DFT results

compound & system & method & electron affinity [eV] & measured \\
\hline
α-GaN(10$\bar{1}$0) surface & 11.2 Å thick layer & DFT-LDA & 4.51 & electron affinity 4.06 eV ((10-10) face, scanning tunnelling spectroscopy in vacuum) \\
chalcopyrite GaAgS$_{2}$(110) surface & 6.1 Å thick layer & PBE0@PBE & 3.47 & - \\